First-principles data

monoclinic WRb₂Se₄ [C2/m] by DFT-PBE → V/N 40.0 Å³ per atom
VFeB8 [P2/m] by DFT-PBE → V/N 7.5 Å³ per atom
tetragonal AuNaCO₃ [P4/mcc] by DFT (r2SCAN) → V/N 20.2 Å³ per atom
hexagonal Be₅Ni₂ [P6/mmm] by DFT (r2SCAN) → V/N 8.4 Å³ per atom
orthorhombic RbPF₆ [Cmc2₁] by DFT (r2SCAN) → V/N 16.3 Å³ per atom
tetragonal ScSmGe [I4/mmm] by DFT-PBE → V/N 24.3 Å³ per atom
Na2MgGaF6 [R-3] by r2SCAN+U → V/N 12.4 Å³ per atom
NiV2Br6 [P2/m] by r2SCAN+rVV10 → V/N 23.7 Å³ per atom
orthorhombic CoTa₃ [Pnma] by DFT-PBE → V/N 16.6 Å³ per atom
monoclinic VLuCa₂O₆ [P2₁/c] by DFT (r2SCAN) → V/N 12.0 Å³ per atom
orthorhombic ordered Au₃I₀.₅Br₁.₅ [Cmcm] by DFT (r2SCAN) → V/N 28.8 Å³ per atom
Cu3Be2I7 [C2], no spin by HSE06+D3 → V/N 27.5 Å³ per atom
monoclinic CdAuLaAs₂ [P2/m] by r2SCAN+rVV10 → V/N 23.8 Å³ per atom
Fe3GeN [P-4m2] by DFT (r2SCAN) → V/N 11.5 Å³ per atom
LiMgPO4 [R3] by DFT (r2SCAN) → V/N 11.7 Å³ per atom [experiment: LiMgPO4 (Pnma): volume = 10.05 Å³/atom (diffraction)]
orthorhombic VCuK₂Se₄ [Fddd] by DFT-PBE → V/N 28.7 Å³ per atom [experiment: volume = 27.39 Å³/atom (293 K, diffraction)]
monoclinic Fe₂OCl₄ [C2/m] by r2SCAN+rVV10 → V/N 25.6 Å³ per atom
orthorhombic CuCs₂F₄ [Cmce] by r2SCAN+rVV10 → V/N 18.8 Å³ per atom
URh2Ge2 [P4/nmm] by DFT (r2SCAN) → V/N 17.8 Å³ per atom
orthorhombic AlLa₂Ge₂ [Cmcm] by DFT (r2SCAN) → V/N 25.2 Å³ per atom
cubic RhV₇ [Im-3m] by DFT (r2SCAN) → V/N 13.2 Å³ per atom
tetragonal CrK₂RbO₄ [I-42m] by r2SCAN+U → V/N 18.8 Å³ per atom
TlNbSe3 [Cmc21] by DFT (r2SCAN) → V/N 27.7 Å³ per atom
cubic Os₂HfSc [Fm-3m] by DFT (r2SCAN) → V/N 16.7 Å³ per atom